Calculated properties

According to MACE-MPA-0 (machine-learned potential), WH in P63/mmc (-3% biaxial strain in the (0001) plane) has a volume of 9 Å³ per atom.

At the r²SCAN level, Cu2NiO2 in P-3m1 shows a volume of 10 Å³ per atom.

According to PET-OMat-S (machine-learned potential), InY₃N in Pm3̄m ((001) plane strained biaxially by +2.25%) has a volume of 23 Å³ per atom.

At the HSE06+D3(BJ) level, Re₃S₂SeTe₃ in Cm (at a pressure of 6 GPa) shows a volume of 19 Å³ per atom.

In the lab, KH2PO3S (Cm) shows a volume of 14.40 Å³/atom (293 K, diffraction). According to GGA-PBEsol, KH₂PO₃S in Cm has a volume of 14 Å³ per atom.

According to GGA-PBEsol, SnCu₂Ba in R3̄m has a volume of 24 Å³ per atom.

At the r²SCAN+D3(BJ)+SOC level, Ti₃Si in Pmmn shows a volume of 15 Å³ per atom.

According to GGA-PBEsol, Sr₂NaSbO in P4/mmm has a volume of 24 Å³ per atom.

Experimentally, NbO2 (I41/a) has a volume of 11.59 Å³/atom (diffraction). According to rVV10, NbO₂ in R3m has a volume of 13 Å³ per atom.

At the GGA-PBEsol level, AlZn₂MgCa in I4̄m2 shows a volume of 20 Å³ per atom.

According to r²SCAN+rVV10, ordered MgSiP₀.₅As₁.₅ in C2 has a volume of 23 Å³ per atom.

As measured, SiC (6-layer polytype, P63mc) at ambient pressure has a volume of 10.36 Å³/atom (diffraction). At the PET-OMat-S (machine-learned potential) level, 6H-SiC (at a pressure of 2.5 GPa) shows a volume of 10 Å³ per atom.

At the r²SCAN+D3(BJ)-ATM level, CdCs₂SeS in Ima2 shows a volume of 36 Å³ per atom.

According to r²SCAN, Y₂LaNC₂ in P3̄m1 ((0001) plane strained biaxially by -1%) has a volume of 17 Å³ per atom.

At the PBEsol+D3 level, ordered Zn₂Se₀.₅S₀.₅Po in I4̄ (under uniaxial strain of +3% in the [110] direction) shows a volume of 25 Å³ per atom.

At the r²SCAN+D3(BJ)-ATM level, LaLuNb2O8 in I-4 shows a volume of 13 Å³ per atom.

According to PET-OMAD-S (machine-learned potential), Pt2Cu5Ni in I4/mmm (-1% biaxial strain in the (100) plane) has a volume of 12 Å³ per atom.

According to GFN1-xTB (tight binding), ordered In₀.₇₅Al₀.₂₅N in R3m has a volume of 16 Å³ per atom.

At the r²SCAN level, kesterite ZnCu₂GeS₄ in I4̄ ((110) plane strained biaxially by -3%) shows a volume of 18 Å³ per atom.

In the lab, unstrained TiSe (P63/mmc) shows a volume of 17.06 Å³/atom (diffraction). At the rMS-RPBEl level, TiSe in P6₃/mmc (under uniaxial strain of -1% in the [0001] direction) shows a volume of 17 Å³ per atom.

At the MACE-MPA-0 (machine-learned potential) level, VMn2 in I4/mmm shows a volume of 12 Å³ per atom.

At the EAM (force field) level, Cu₆Pt₃Ni₂Co in C2/m shows a volume of 12 Å³ per atom.

At the vdW-DF2 level, SnSi4O9 in C2 shows a volume of 12 Å³ per atom.

At the mBEEF level, HfTiMn4 in F-43m (remark: doubtful) shows a volume of 13 Å³ per atom.

At the GFN1-xTB (tight binding) level, ordered Sn₀.₂₅Si₀.₇₅ in P4̄m2 (at a pressure of 0.5 GPa) shows a volume of 24 Å³ per atom.

At the r²SCAN level, GaB₄P₄Sb in I4̄ shows a volume of 14 Å³ per atom.

According to HSE, Al₄Co₃Rh in P4/mmm has a volume of 12 Å³ per atom.

According to r²SCAN, CdZnSi2Sb3P in P1 has a volume of 26 Å³ per atom.

At the GGA-PBEsol level, TaIrGe in F-43m shows a volume of 18 Å³ per atom.

According to MACE-MPA-0 (machine-learned potential), Al6N2P3As in P3m1 has a volume of 18 Å³ per atom.

At the PET-OMat-S (machine-learned potential) level, TaW in Cmm2 shows a volume of 17 Å³ per atom.

According to r²SCAN, TlIn₂RbSe₄ in P6̄m2 ((101̄0) plane strained biaxially by +1%) has a volume of 28 Å³ per atom.